At the PBEsol level, VCuBr2F (P2/m) shows a volume of 19.6 Å³ per atom.
According to PBEsol, Cu3Au-type Pt$_{3}$Zn has a volume of 14.6 Å³ per atom. In the lab, Pt3Zn (Pm-3m) shows a volume of 14.75 Å³/atom (diffraction).
According to PET-OMAD-S (machine-learned potential), rhombohedral HfZrC$_{2}$ (R$\bar{3}$m, rhombohedral) has a volume of 12.5 Å³ per atom.
According to revTPSS, ScAg2Cd (Fm-3m) has a volume of 18.5 Å³ per atom.
According to SevenNet-l3i5 (machine-learned potential), YInTeSe (R3m) has a volume of 32.7 Å³ per atom.
According to LDA, Sn2Pb3Si3 (Pm) (at 3 GPa) has a volume of 28.3 Å³ per atom.
At the PBEsol level, Ta3NbO10 (Pm) (-1% biaxial strain in the (001) plane) shows a volume of 13.6 Å³ per atom.
According to PBE, orthorhombic RbLaNiO$_{3}$ (Imm2, orthorhombic) (under 2 GPa) has a volume of 15.2 Å³ per atom.